DFT results

With MS2, we obtain for MgHgSeTe [Pmm2] a ΔE<sub>f</sub> of -0.64 eV atom⁻¹. Experimentally, TiNi (P21/m) at ambient pressure has a volume of 13.64 Å³/atom (diffraction). With PET-OMAD-S (machine-learned potential), we obtain for B2 TiNi (under 9 GPa pressure) a volume per atom of 12.5 Å³ per atom. With GGA-PBE, we obtain for MnGa4 [Im-3m] (+3.6% biaxial strain in the (001) plane, other dimensions held) an average nearest-neighbor distance ⟨d<sub>NN</sub>⟩ of 2.488 Å, a shortest center-to-vertex distance in the Ga coordination polyhedron of 2.488 Å and a maximum first-shell bond length around gallium of 2.488 Å. With PET-OMat-S (machine-learned potential), we obtain for PdNiGeSi [Pmn21] (remark: without LO-TO splitting) a highest optical phonon frequency at Γ of 399 cm⁻¹. As measured, ZrTiO4 (alloy, Pbcn) has a band gap of 3.65 eV (diffuse reflectance at room temperature). With GW (G₀W₀@PBE), we obtain for ZrTiO4 [I-4m2] a calculated band gap of 3.84 eV. Calculations on ordered Sc<sub>0.75</sub>Al<sub>0.25</sub>N [I4/mmm, no. 139] (ε<sub>biax</sub> = +1% in the (001) plane) with r²SCAN yield a calculated direct band gap of 0.778 eV. With GGA-PBE, we obtain for BaHfO2 [R3m] a mean Fermi speed of 1.922 10⁵ m/s. Calculations on Pb<sub>3</sub>SnTi<sub>2</sub>O<sub>9</sub> (lead tin titanium oxide) [P4mm, no. 99] with GGA-PBE yield a ρ<sub>calc</sub> of 7.505 g cm⁻³, an average nearest-neighbor distance ⟨d<sub>NN</sub>⟩ of 2.036 Å, a unit cell dimension a of 3.864 Å, a c lattice constant of 14.52 Å and an avg. NN distance at the Sn site (5 neighbors) of 2.053 Å. Calculations on YRu<sub>2</sub>RhSi<sub>2</sub> (yttrium ruthenium rhodium silicide) [Cmmm, no. 65] with PET-OMat-S (machine-learned potential) yield a ΔE<sub>f</sub> of -0.78 eV atom⁻¹. With GGA-PBEsol, we obtain for Ca2PbSn5 [Pmmm] (+3% shear strain between [100] and [001]) (remark: doubtful) a total energy per atom referenced to zero strain of 2.467 meV/atom. With MACE-MPA-0 (machine-learned potential), we obtain for ordered Sn<sub>0.25</sub>Ge<sub>0.75</sub>O<sub>2</sub> [Immm, no. 71] a volume per atom of 10.5 Å³ per atom. Calculations on Ge1 N4 Si1 Sn1 [Pm, no. 6] (ε<sub>biax</sub> = -2.4% in the (100) plane) with HSE06@PBE yield a calculated direct band gap of 3.025 eV. Calculations on intermetallic NbMoCu<sub>3</sub>Al<sub>3</sub> [Pm, no. 6] with PET-MAD-S 1.6 (machine-learned potential) yield a min. optical phonon freq. at Γ (imag. as negative) of 81.85 cm⁻¹. Calculations on Au4 Li12 O11 S1 [Amm2, no. 38] with GGA-PBEsol yield a maximum first-shell bond length around gold of 2.236 Å. Calculations on Cs2AgGaF6 [Fm-3m] with GGA-PBE yield a G<sub>VRH</sub> of 16.18 GPa, a VRH-averaged elastic modulus E of 43.43 GPa, an elastic stiffness c11 of 64.09 GPa, an elastic stiffness c12 of 36.83 GPa and an elastic stiffness c44 of 18.14 GPa. Calculations on an atomically thin sheet of In1 S3 Sb1 with GGA-PBEsol yield a CBM depth below vacuum of 4.64 eV. With r²SCAN, we obtain for Ge2 Si2 Ti3 W1 [Pm, no. 6] (ε<sub>biax</sub> = -1.2% in the (001) plane) a maximum first-shell bond length around titanium of 3.019 Å and a relative change in the (001) interplanar spacing of 0.894 %. Calculations on Co<sub>2</sub>PtNiSi<sub>4</sub> (cobalt platinum nickel silicide) [Pm, no. 6] (ε<sub>biax</sub> = -3% in the (001) plane) with r²SCAN yield a DOS near E<sub>F</sub> (about ±0.2 eV) of 0.239 states/eV per atom. With r2SCAN+D3(BJ), we obtain for HgMg3S2Se2 [Cmm2] a CBM effective mass of 0.20 m_0. With GGA-PBEsol, we obtain for a sheet of Hf3S5Te (remark: doubtful: it includes the strain energy of another functional's geometry) a ΔE<sub>f</sub> of -1.48 eV atom⁻¹. With GGA-PBE, we obtain for ordered Zr<sub>0.5</sub>Ti<sub>0.5</sub>Si [Pmn2<sub>1</sub>, no. 31] ((001) plane strained biaxially by -4.5%, remaining dimensions unchanged) an average nearest-neighbor distance ⟨d<sub>NN</sub>⟩ of 2.461 Å, a shortest center-to-vertex distance in the Si coordination polyhedron of 2.362 Å and a maximum first-shell bond length around silicon of 2.875 Å. With PBE0@PBE, we obtain for an atomically thin sheet of Bi1 Sb3 Se6 a calculated direct band gap of 1.940 eV. With DFT-LDA, we obtain for intermetallic FeRu [R-3m, no. 166] (remark: not the ground state; doubtful) a volume per atom of 11.6 Å³ per atom. Calculations on Cs4 S3 Si3 [Fmm2, no. 42] with optB88-vdW yield a DOS near E<sub>F</sub> (about ±0.2 eV) of 0.260 states/eV per atom.